Simulation summary

r2SCAN meta-GGA predicts that Fe₃Sn (#221) has a largest local moment of 2.81 μB, a magnetisation μ0M of 1.65 T and a magnitude of the spin polarization at the Fermi level of 14 %. Experimentally, Fe3Sn (D0_19, P63/mmc) has an ordered moment of 2.27 μB (for Fe, 77 K). Experimentally, Fe3Sn (P63/mmc) has a saturation magnetisation of 1.48 T (300 K).

r2SCAN+U predicts that Ca2CrO4 (Pna21) (remark: the magnetic order is undecided) has a largest local moment of 1.55 μB, a magnetisation μ0M of 0.00 T and an energy gain of the FM state over the most stable alternative spin configuration of -2 meV per magnetic atom.

r2SCAN meta-GGA gives Ni₆CuAl (#225) a largest local moment of 0.53 μB, a magnetisation μ0M of 0.39 T, a magnitude of the spin polarization at the Fermi level of 50 % and an energy gain of the FM state over the most stable alternative spin configuration of 43 meV per magnetic atom.

r2SCAN meta-GGA predicts that perovskite NdCu₃Mn₄O₁₂ (remark: 4f moments left out; the magnetic order is undecided) has a largest local moment of 2.72 μB, a magnetisation μ0M of 0.61 T and a magnitude of the spin polarization at the Fermi level of 100 %.

r2SCAN+rVV10 predicts that TaIn₃₁Sn₁₆S₁₆ (#1) has a largest local moment of 0.80 μB and a magnetisation μ0M of 0.00 T.

r2SCAN+U gives Mn₅Fe₄O₁₂ (#2) a largest local moment of 3.98 μB, a magnetisation μ0M of 0.15 T and an energy gain of the FM state over the most stable alternative spin configuration of -130 meV per magnetic atom.

r2SCAN meta-GGA gives Zr2Zn2Al (Fdd2) (remark: the magnetic order is undecided) a largest local moment of 0.19 μB, a magnetisation μ0M of 0.10 T, a magnitude of the spin polarization at the Fermi level of 13 % and an energy gain of the FM state over the most stable alternative spin configuration of 3 meV per magnetic atom.

r2SCAN+U gives GeV₂O₆ (#2) (remark: the magnetic order is undecided) a largest local moment of 0.81 μB, a magnetisation μ0M of 0.25 T and an energy gain of the FM state over the most stable alternative spin configuration of 0.0 meV per magnetic atom.

r2SCAN+rVV10 predicts that Ta₂Cr (#136) has a largest local moment of 1.98 μB, a magnetisation μ0M of 0.05 T and a magnitude of the spin polarization at the Fermi level of 8 %.

r2SCANh gives Ti₇VO₁₆ (#71) a largest local moment of 0.80 μB, a magnetisation μ0M of 0.00 T and an energy gain of the FM state over the most stable alternative spin configuration of -3 meV per magnetic atom.

r2SCAN meta-GGA gives MgCoNi (Cmcm) a largest local moment of 1.84 μB, a magnetisation μ0M of 0.62 T, a magnitude of the spin polarization at the Fermi level of 45 % and an energy gain of the FM state over the most stable alternative spin configuration of 11 meV per magnetic atom.

r2SCAN meta-GGA gives V4Pt2CN (P-3m1) (remark: the magnetic order is undecided) a largest local moment of 0.38 μB, a magnetisation μ0M of 0.00 T, a magnitude of the spin polarization at the Fermi level of 0.00 % and an energy gain of the FM state over the most stable alternative spin configuration of -1 meV per magnetic atom.

HSE06 hybrid DFT predicts that Ca₂LaFe₂GaO₈ (#6) has a largest local moment of 3.95 μB, a magnetisation μ0M of 0.00 T and an energy gain of the FM state over the most stable alternative spin configuration of -119 meV per magnetic atom.

r2SCAN meta-GGA predicts that Mg₇In₈MoF₄₀ (#2) (remark: the magnetic order is undecided) has a largest local moment of 1.66 μB, a magnetisation μ0M of 0.05 T, a magnitude of the spin polarization at the Fermi level of 7 % and an energy gain of the FM state over the most stable alternative spin configuration of 0.0 meV per magnetic atom.

r2SCAN meta-GGA predicts that GdMg₂Rh (#63) (remark: the magnetic order is undecided) has a largest local moment of 7.13 μB, a magnetisation μ0M of 0.00 T, a magnitude of the spin polarization at the Fermi level of 0.00 % and an energy gain of the FM state over the most stable alternative spin configuration of -3 meV per magnetic atom.

r2SCAN+U predicts that CoSb2O6 (P-31m) has a largest local moment of 2.69 μB, a magnetisation μ0M of 0.00 T and an energy gain of the FM state over the most stable alternative spin configuration of -5 meV per magnetic atom. As measured, CoSb2O6 (P42/mnm) has an ordered moment of 3.3 μB (for Co, give or take 0.2, extrapolated to 0 K, by neutron diffraction).

r2SCAN+rVV10 predicts that GdNi₂Ga (#51) (remark: the magnetic order is undecided) has a largest local moment of 7.04 μB, a magnetisation μ0M of 1.30 T, a magnitude of the spin polarization at the Fermi level of 17 % and an energy gain of the FM state over the most stable alternative spin configuration of 0.0 meV per magnetic atom.

r2SCAN meta-GGA predicts that TcCo2Al4 (R-3m) has a largest local moment of 1.06 μB, a magnetisation μ0M of 0.00 T, a magnitude of the spin polarization at the Fermi level of 0.00 % and an energy gain of the FM state over the most stable alternative spin configuration of -13 meV per magnetic atom.

r2SCAN+U predicts that CeMnTeO₆ (#163) has a largest local moment of 4.08 μB, a magnetisation μ0M of 0.49 T and an energy gain of the FM state over the most stable alternative spin configuration of 12 meV per magnetic atom.

r2SCAN meta-GGA predicts that AuCd-type NbPt (remark: the magnetic order is undecided) has a largest local moment of 0.39 μB, a magnetisation μ0M of 0.00 T, a magnitude of the spin polarization at the Fermi level of 0.00 % and an energy gain of the FM state over the most stable alternative spin configuration of -7 meV per magnetic atom.

HSE06 hybrid DFT predicts that Li2FeBO4 (C2221) has a largest local moment of 3.79 μB, a magnetisation μ0M of 0.00 T and an energy gain of the FM state over the most stable alternative spin configuration of -8 meV per magnetic atom.

r2SCAN+U gives SrMn₂(PO₄)₂ (#2) a largest local moment of 4.22 μB, a magnetisation μ0M of 0.00 T and an energy gain of the FM state over the most stable alternative spin configuration of -10 meV per magnetic atom.

r2SCAN meta-GGA predicts that CaTcO3 (Pnma) has a largest local moment of 1.53 μB, a magnetisation μ0M of 0.00 T and an energy gain of the FM state over the most stable alternative spin configuration of -240 meV per magnetic atom.

r2SCAN meta-GGA predicts that Mn₂FeIr (#216) has a largest local moment of 3.75 μB, a magnetisation μ0M of 0.64 T, a magnitude of the spin polarization at the Fermi level of 62 % and an energy gain of the FM state over the most stable alternative spin configuration of -170 meV per magnetic atom.

r2SCANh gives AgZn₇In₁₆O₃₂ (#215) (remark: the magnetic order is undecided) a largest local moment of 0.45 μB and a magnetisation μ0M of 0.02 T.

r2SCAN+rVV10 predicts that Hg7In32WSe24 (P1) (remark: the magnetic order is undecided) has a largest local moment of 0.35 μB, a magnetisation μ0M of 0.00 T, a magnitude of the spin polarization at the Fermi level of 0.00 % and an energy gain of the FM state over the most stable alternative spin configuration of -3 meV per magnetic atom.

r2SCAN+rVV10 gives VS₂ (#194) (remark: the magnetic order is undecided) a largest local moment of 0.90 μB, a magnetisation μ0M of 0.21 T, a magnitude of the spin polarization at the Fermi level of 29 % and an energy gain of the FM state over the most stable alternative spin configuration of 0.0 meV per magnetic atom.

r2SCAN meta-GGA gives Li₃₂Ta₃₁SiO₆₄ (#8) (remark: the magnetic order is undecided) a largest local moment of 0.12 μB and a magnetisation μ0M of 0.01 T.

r2SCAN meta-GGA predicts that Ni₂PtGa (#123) has a largest local moment of 0.51 μB, a magnetisation μ0M of 0.22 T, a magnitude of the spin polarization at the Fermi level of 55 % and an energy gain of the FM state over the most stable alternative spin configuration of 37 meV per magnetic atom.

r2SCAN meta-GGA gives CrCo₅ (#38) a largest local moment of 2.10 μB, a magnetisation μ0M of 1.02 T and a magnitude of the spin polarization at the Fermi level of 43 %.

r2SCAN meta-GGA gives Fe2Zn3 (I4/mmm) a largest local moment of 2.75 μB, a magnetisation μ0M of 0.94 T, a magnitude of the spin polarization at the Fermi level of 42 % and an energy gain of the FM state over the most stable alternative spin configuration of 21 meV per magnetic atom.

r2SCAN meta-GGA predicts that CuNi₂O₄ (#227) has a largest local moment of 0.82 μB, a magnetisation μ0M of 0.17 T and a magnitude of the spin polarization at the Fermi level of 100 %.